HSE run on Hf2Mo2C3N (Pmmm, no. 47) finished: computed band gap = 0.00 eV
mBEEF run on WAlO4 (Cmmm, no. 65), +2.4% equibiaxial strain in (010) finished: computed band gap = 0.00 eV
HSE run on Li4RaSb2 (R-3m, no. 166), +0.5% equibiaxial strain in (0001) finished: computed band gap = 1.05 eV
HSE12s run on Sr4InGa5Si2 (Imm2, no. 44) finished: computed band gap = 0.00 eV
HSE run on Al3Ga2PAs4 (Imm2) finished: computed band gap = 2.05 eV
HSE run on Hf2VW (Fm-3m, no. 225) finished: computed band gap = 0.00 eV
vdW-DF3-opt1 run on TaPd3 (Fmmm, no. 69) finished: computed band gap = 0.00 eV
MVS run on ordered Zr0.5Ti0.5Se2 (P2/m, no. 10), +1.5% equibiaxial strain in (100) finished: computed band gap = 0.15 eV
r²SCAN run on Ti4WRu3 (P4/mmm), on the lattice of Ti4WCo3 finished: computed band gap = 0.00 eV
GGA-PBEsol run on Ti3Nb3C4N2 (P4mm, no. 99) finished: computed band gap = 0.00 eV
HSE run on YAl2 (P6/mmm), -2% biaxial strain in the (0001) plane finished: computed band gap = 0.00 eV; vs lab value: unstrained YAl2 (Fd-3m): band gap = 0 eV (a metal, no gap)
revM11 run on In2AlN3 (P3m1, no. 156), uniaxial strain ε = -1% along [0001] finished: computed band gap = 6.85 eV
HSE run on MoIr2Cu (P4/mmm, no. 123) finished: computed band gap = 0.00 eV
HSE12+SOC run on TiZn2Si (C2/m, no. 12) finished: computed band gap = 0.00 eV
TM run on Sc3CoAl3SiGe (P-6, no. 174) finished: computed band gap = 0.00 eV
GGA-PBEsol run on Ba2Al2O5 (I-42m) finished: computed band gap = 2.27 eV
HISS run on Ga5N2P3 (R3m, no. 160) finished: computed band gap = 0.22 eV
PBE0 run on hexagonal LiO finished: computed band gap = 5.12 eV; vs lab value: optical gap = 3.0 eV (powder, 295 K, UV/Vis diffuse reflectance)
GGA-PBEsol run on ordered In0.5Al0.5N (R3m, no. 160), -1.6% equibiaxial strain in (10-10) finished: computed band gap = 0.85 eV; vs lab value: In0.5Al0.5N (alloy, wurtzite, P63mc): optical gap = 2.56 eV (film, sputtered on sapphire, degenerate n-type 10^20-10^21 cm-3, Burstein-Moss shifted)
BEEF-vdW run on AuS2I (C2221) finished: computed band gap = 0.78 eV
TPSSh run on CsAgHfF6 (P312, no. 149) finished: computed band gap = 4.75 eV
r²SCAN run on Li4IClBr2 (I-4) finished: computed band gap = 5.13 eV
mBEEF run on ordered In0.8Al0.2As (Imm2, no. 44) finished: computed band gap = 0.43 eV
HSE run on Pb2InTaO6 (P4/mmm, no. 123) finished: computed band gap = 2.84 eV